Calculated properties

[PET-MAD-S 1.6 (machine-learned potential)] ZrHf5C2N4 (No. 12): bulk modulus = 213 GPa
[EAM (force field)] Fe2Ni3 (C2/m): bulk modulus = 240 GPa
[EAM (force field)] Ta2WMo2 (No. 12): bulk modulus = 245 GPa
[DFT (LDA)] bcc In: bulk modulus = 47 GPa [observed: In (I4/mmm): bulk modulus 41.8 GPa (synchrotron powder X-ray diffraction to 56 GPa)]